r2SCAN run on TiPdGe (space group #187) finished: density of states within about 0.2 eV of the Fermi energy = 0.449 states/eV per atom, avg. Fermi velocity v_F = 4.076 10⁵ m/s, relative energy vs. the Pnma polymorph = 85.62 meV/atom
rVV10 run on C26H34N4 (space group #2), under an applied pressure of 3 GPa (remark: doubtful: the cell isn't fully relaxed) finished: V/N = 7.0 Å^3/atom; vs measured: C26H34N4 (P-1) at ambient pressure: volume = 8.30 Å³/atom (173 K, diffraction)
r²SCAN+SOC run on SrMgAg5 (space group #119), under biaxial strain of -0.5% in the (001) plane finished: density of states within about 0.2 eV of the Fermi energy = 0.372 states/eV per atom
r2SCAN run on Zr2Co2Li (space group Immm), -3% uniaxial strain along [010] finished: longest Zr–X distance (X = first-shell neighbor) = 3.108 Å, strain averaged over the two transverse directions = 1.086 %
LDA run on CrAu2 (space group #139), +2.4% [001] uniaxial strain finished: V/N = 15.7 Å^3/atom
HSE06 run on CuPS3 (space group P42/mnm), at 4 GPa finished: unit-cell parameter a = 5.054 Å, c lattice constant = 14.97 Å, ρ_calc = 3.313 g/cm^3, average nearest-neighbour interatomic distance = 2.068 Å, smallest first-neighbour distance of phosphorus = 1.995 Å, longest P–X distance (X = first-shell neighbor) = 2.091 Å; vs measured: CuPS3 (P42/mnm) at ambient pressure: a = 5.256, c = 15.066 Å (X-ray diffraction)
r2SCAN run on FrAgSnCl2F4 (space group #5), under biaxial strain of +0.8% in the (001) plane (remark: doubtful) finished: directionally averaged hole effective mass (harmonic mean) = 6.429 m0
HSE06+D3 run on LaHAt2 (space group #160), fixed LaFAt2 cell finished: bulk modulus K = 13 GPa
r2SCAN run on MoPd3 (space group #221) finished: density of states within about 0.4 eV of the Fermi energy = 0.695 states/eV per atom, largest local spin magnetic moment μ_spin = 1.895 Bohr magnetons
MACE-MPA-0 (machine-learned potential) run on Rh5Pd4 (space group #139) finished: softest optical mode frequency at q = 0 (negative if unstable) = 115.6 cm^-1
r²SCAN+D3(BJ) run on In3GaTeSe3 (space group #6), Pm ordered phase, 33% dissimilar pairs (remark: doubtful: it includes the strain energy of another functional's geometry) finished: ΔH_f = -0.57 eV/atom
RPA@PBEsol run on iron disilicide (space group #225) (remark: doubtful: it includes the strain energy of another functional's geometry) finished: ΔH_f = -0.10 eV/atom; vs measured: FeSi2 (Cmce): formation enthalpy = -18.6 kcal/mol (298 K)